Simulation summary

Compound	Symmetry	Case	Method	Remark	Result	experiment
YFe2Ga2C	P4/mmm	+3% biaxial strain in the (001) plane	LDA	-	N(E) within ~0.2 eV of E$_F$ 0.864 states/eV per atom; ΔE vs. the undeformed cell 28.60 meV per atom; mean in-plane normal stress in the tension-positive convention 11.02 GPa	-
Ag$_2$PdZr	I4/mmm, no. 139	-	MS2	-	N(E) within ~0.2 eV of E$_F$ 0.663 states/eV per atom; Fermi velocity averaged over the Fermi surface 3.190 10⁵ m/s	-
AuPdZr$_4$	I422, no. 97	-	MS-B86bl	-	N(E) within ~0.2 eV of E$_F$ 1.041 states/eV per atom	-
Ru$_2$Si	Fm-3m, no. 225	at 8 GPa	optB88-vdW	-	N(E) within ~0.2 eV of E$_F$ 1.084 states/eV per atom; Fermi velocity averaged over the Fermi surface 4.988 10⁵ m/s	-
dicobalt boride	I4/mcm, no. 140	-	HSE06	-	N(E) within ~0.2 eV of E$_F$ 0.202 states/eV per atom; spin polarization P close to the Fermi level -23.41 %; highest spin moment of any atom 1.659 μB	ordered moment 0.76 μB (tetragonal I4/mcm, for Co, magnetization)
La$_4$PAsSb$_2$	P2/m, no. 10	-1% uniaxial deformation along [001]	r2SCAN+D3(BJ)-ATM+SOC	-	N(E) within ~0.2 eV of E$_F$ 0.080 states/eV per atom	-
ZnAuTiMg	F-43m, no. 216	-	r2SCAN	-	N(E) within ~0.2 eV of E$_F$ 0.488 states/eV per atom; Fermi velocity averaged over the Fermi surface 4.204 10⁵ m/s	-
dihafnium nitride	P-3m1, no. 164	-	SCAN	-	N(E) within ~0.2 eV of E$_F$ 0.706 states/eV per atom; Fermi velocity averaged over the Fermi surface 3.363 10⁵ m/s	-
Cu$_3$AgRu$_2$	Amm2, no. 38	-	BEEF-vdW	-	N(E) within ~0.2 eV of E$_F$ 1.263 states/eV per atom	-
In$_3$SeS	P2/m, no. 10	-	WC	-	N(E) within ~0.2 eV of E$_F$ 0.219 states/eV per atom	-
orthorhombic molybdenum monoboride	-	-0.5% isotropic strain within the (010) plane	LDA	-	N(E) within ~0.2 eV of E$_F$ 0.440 states/eV per atom; Fermi velocity averaged over the Fermi surface 6.065 10⁵ m/s; ΔE vs. the undeformed cell 1.020 meV per atom; mean in-plane normal stress in the tension-positive convention -3.065 GPa	-
GaCu$_2$AgO$_4$	I-42m, no. 121	-	vdW-DF-cx	doubtful: it relaxed to a cell whose proportions differ from the given one's by over 8%	N(E) within ~0.2 eV of E$_F$ 0.683 states/eV per atom; highest spin moment of any atom 0.000 μB	-
CoNiS$_2$	R-3m, no. 166	-	SCAN	-	N(E) within ~0.2 eV of E$_F$ 0.572 states/eV per atom; Fermi velocity averaged over the Fermi surface 2.291 10⁵ m/s; spin polarization P close to the Fermi level -67.52 %; highest spin moment of any atom 0.816 μB	-
PtRhMo$_2$	Pmmm, no. 47	-	rSCAN	-	N(E) within ~0.2 eV of E$_F$ 0.720 states/eV per atom; Fermi velocity averaged over the Fermi surface 4.407 10⁵ m/s	-
D022 Ni$_3$V	I4/mmm, no. 139	shear strain of +3.38% between the [100] and [001] directions	optB88-vdW	-	N(E) within ~0.2 eV of E$_F$ 0.685 states/eV per atom; Fermi velocity averaged over the Fermi surface 2.692 10⁵ m/s; ΔE vs. the undeformed cell 4.926 meV per atom; tangential stress 4.535 GPa	-
ZnGeSb	P-3m1, no. 164	-	LDA	-	N(E) within ~0.2 eV of E$_F$ 0.231 states/eV per atom	-
InNiRhCd	F-43m, no. 216	-	LDA	-	N(E) within ~0.2 eV of E$_F$ 0.589 states/eV per atom; Fermi velocity averaged over the Fermi surface 4.717 10⁵ m/s	-
Zn$_3$Zr$_4$Ti	P4/mmm, no. 123	-	PBEsol	-	N(E) within ~0.2 eV of E$_F$ 0.761 states/eV per atom	-
Nb$_3$C$_2$	R3m, no. 160	-	HSE06	-	N(E) within ~0.2 eV of E$_F$ 0.366 states/eV per atom	-
Si2CGe	P-4m2	at 7.5 GPa	PBEsol	-	N(E) within ~0.2 eV of E$_F$ 0.225 states/eV per atom; Fermi velocity averaged over the Fermi surface 5.826 10⁵ m/s; Drude plasma energy ħω_p averaged over directions 4.059 eV; ab-plane unscreened plasma frequency 4.512 eV; c-axis Drude plasma frequency 2.954 eV; direction-averaged resistivity scaling figure of merit (ρ$_{0λ}$) 19.61 10⁻¹⁶ Ω m²	-
CuRu$_2$	P-6m2, no. 187	-	rSCAN	-	N(E) within ~0.2 eV of E$_F$ 0.671 states/eV per atom; spin polarization P close to the Fermi level 5.93 %; highest spin moment of any atom 0.970 μB	-
D019 WCo3	P63/mmc	-1% uniaxial strain along [0001]	LDA+SOC	-	N(E) within ~0.2 eV of E$_F$ 0.926 states/eV per atom; highest spin moment of any atom 0.213 μB; magnitude of the largest atomic orbital magnetic moment 0.008 μB	-
ZnAgCa$_4$	P4/mmm, no. 123	-	MS2	-	N(E) within ~0.2 eV of E$_F$ 0.910 states/eV per atom	-
IrV$_8$	I4/mmm, no. 139	-	WC	-	N(E) within ~0.2 eV of E$_F$ 1.115 states/eV per atom	-
Ni$_4$CoMn	Pmm2, no. 25	at 20 GPa	vdW-DF2	-	N(E) within ~0.2 eV of E$_F$ 1.492 states/eV per atom; spin polarization P close to the Fermi level -8.57 %; highest spin moment of any atom 1.915 μB	-
InZnZrHf	I4/mmm, no. 139	at 15 GPa	r2SCAN	-	N(E) within ~0.2 eV of E$_F$ 0.704 states/eV per atom	-
AlTaHf	Ima2, no. 46	-	LDA	-	N(E) within ~0.2 eV of E$_F$ 0.508 states/eV per atom	-
CdLa$_2$Si$_2$	Immm, no. 71	-	PBEsol	-	N(E) within ~0.2 eV of E$_F$ 0.912 states/eV per atom; shear modulus (VRH average) 34.93 GPa; VRH Young's modulus 89.50 GPa; Drude plasma energy ħω_p averaged over directions 3.309 eV; direction-averaged resistivity scaling figure of merit (ρ$_{0λ}$) 15.29 10⁻¹⁶ Ω m²; Voigt-Reuss-Hill Poisson ratio ν$_{VRH}$ 0.281	-
AlScNAs	R3m, no. 160	keeping the GaAlNAs lattice	r2SCAN	-	N(E) within ~0.2 eV of E$_F$ 0.082 states/eV per atom	-
PtRu$_2$	R32, no. 155	-	WC	-	N(E) within ~0.2 eV of E$_F$ 1.131 states/eV per atom	-
Ru$_2$SrGeAs	I4mm, no. 107	-	vdW-DF3-opt1	-	N(E) within ~0.2 eV of E$_F$ 0.517 states/eV per atom	-
Al$_2$Pt$_2$LaIn	P-3m1, no. 164	-	mBEEF	-	N(E) within ~0.2 eV of E$_F$ 0.456 states/eV per atom	-